First-principles data

formula	theory	bulk modulus [GPa]	lab value
magnesite (magnesium carbonate)	AM05	105	bulk modulus 114 GPa (Voigt-Reuss-Hill average of ultrasonic constants)